Calculated properties

As measured, HfO2 (P21/c) has a formation enthalpy of -1113 kJ/mol (monoclinic, 298 K). According to B3LYP, monoclinic hafnium(IV) oxide has an energy of formation of -3.81 eV per atom.

According to hybrid DFT (HSE06), Nb$_2$S$_{11}$Tl$_4$ (P$\bar{1}$, triclinic) has an energy of formation of -0.63 eV per atom.

At the RPBE level, CsInCl3 (I4/m) shows an energy of formation of -1.46 eV per atom.

According to B3LYP, CdCsSe$_3$Tb (Cmcm, orthorhombic) has an energy of formation of -1.59 eV per atom.

As measured, ZnS (F-43m) has a formation enthalpy of -205.98 kJ/mol (298 K, more stable of two crystalline forms). At the revPBE+D3 level, zinc-blende ZnS (F-43m) shows an energy of formation of -0.80 eV per atom.

At the BLYP level, B6O (R-3m) shows an energy of formation of -0.74 eV per atom.

In the lab, NdPt2 (Fd-3m) shows a formation enthalpy of -293.8 kJ/mol (powder, direct synthesis calorimetry). At the DFT-PBEsol level, cubic Laves phase NdPt$_2$ shows an energy of formation of -1.05 eV per atom.

Experiment gives ZnGeAs2 (I-42d) a formation enthalpy of -73.2 kJ/mol, or -0.19 eV/atom. According to hybrid DFT (HSE06), chalcopyrite zinc germanium diarsenide (I$\bar{4}$2d, tetragonal) has an energy of formation of -0.23 eV per atom.

At the vdW-DF-cx level, La$_3$LuSe$_6$ (Pnnm, orthorhombic) shows an energy of formation of -2.03 eV per atom.

In experiments on Fe2B (I4/mcm), the formation enthalpy is -71.2 kJ/mol (tetragonal). According to DFT (r2SCAN), tetragonal iron hemiboride (I4/mcm, tetragonal) has an energy of formation of -0.24 eV per atom.

Experiment gives Pt2Si (I4/mmm) a formation enthalpy of -213 kJ/mol (298 K). According to r2SCAN+rVV10, corrected for spin-orbit coupling, Pt2Si (I4/mmm) has an energy of formation of -0.71 eV per atom.

In experiments on SnO2 (P42/mnm), the formation enthalpy is -138.8 kcal/mol, or -2.006 eV/atom (rutile). At the vdW-DF2 level, rutile tin(IV) oxide (P4$_2$/mnm, tetragonal) shows an energy of formation of -1.73 eV per atom.

According to r2SCAN+D3, MoO$_7$SeZn$_2$ (P2$_1$, monoclinic) (remark: D3 may have made this false) has an energy of formation of -1.63 eV per atom.

In experiments on CuCl2 (C2/m), the formation enthalpy is -220.1 kJ/mol (298 K). According to revTPSS, tolbachite (CuCl2) (C2/m) (remark: it relaxed far from the starting structure) has an energy of formation of -0.47 eV per atom.

When Na2WO4 (Fd-3m) is measured, the formation enthalpy is -1547 kJ/mol (cubic, 298 K). At the r2SCAN+rVV10 level, sodium wolframate (Fd$\bar{3}$m, cubic) shows an energy of formation of -2.36 eV per atom.

According to HSEsol, RbSn2Br5 (I4/mcm) has an energy of formation of -1.11 eV per atom.

Measurements on CoTi (Pm-3m) find a formation enthalpy of -82.6 kJ/mol (298 K, direct synthesis calorimetry). According to r2SCAN+D3, B2 CoTi (Pm$\bar{3}$m, cubic) has an energy of formation of -0.42 eV per atom.

At the BEEF-vdW level, C15 Ir$_2$La shows an energy of formation of -0.74 eV per atom.

At the hybrid DFT (HSE06) level, BaHgS$_2$ (Pmc2$_1$, orthorhombic) shows an energy of formation of -1.33 eV per atom.

In the lab, GaN (P63mc) shows a formation enthalpy of -100 kJ/mol, or -0.54 eV/atom. At the HSE06+D3 level, wurtzite gallium mononitride (P6$_3$mc, hexagonal) shows an energy of formation of -0.66 eV per atom.

At the vdW-DF-cx level, tetragonal cerium copper silicide (CeCu2Si2) (I4/mmm) shows an energy of formation of -0.58 eV per atom.

According to BEEF-vdW, europium oxysulfate (C2/c, monoclinic) has an energy of formation of -2.29 eV per atom.

At the OFR2 level, 211 MAX phase AlCTi$_2$ shows an energy of formation of -0.80 eV per atom.

According to BEEF-vdW, 1T-hafnium(IV) telluride (P$\bar{3}$m1, trigonal) has an energy of formation of -0.80 eV per atom.

According to HSE06+D3, Bi$_7$F$_{11}$O$_5$ (C2, monoclinic) has an energy of formation of -2.07 eV per atom.

Measurements on SrCl2 (Fm-3m) find a formation enthalpy of -828.4 kJ/mol (298 K). At the DFT-PBEsol level, fluorite-type strontium dichloride shows an energy of formation of -2.58 eV per atom.

According to hybrid DFT (HSE06), cuprous thiocyanate (Pbca, orthorhombic) has an energy of formation of 0.14 eV per atom.

According to RPBE, D022 Ni$_3$V has an energy of formation of -0.23 eV per atom.

Experimentally, PbO (P4/nmm) has a formation enthalpy of -217.3 kJ/mol (litharge, 298 K). According to r2SCAN+D3, PbO (P4/nmm) has an energy of formation of -1.26 eV per atom.

According to PBE+D3, AsCuPbS$_3$ (Pmn2$_1$, orthorhombic) has an energy of formation of -0.32 eV per atom.

When Nb3Al (Pm-3n) is measured, the formation enthalpy is -77 kJ/mol (powder, 298 K, Knudsen effusion vapour pressure). According to PBE+D3, A15 triniobium aluminide has an energy of formation of -0.18 eV per atom.

At the HSEsol level, L21 Cu$_2$InMn shows an energy of formation of -0.13 eV per atom.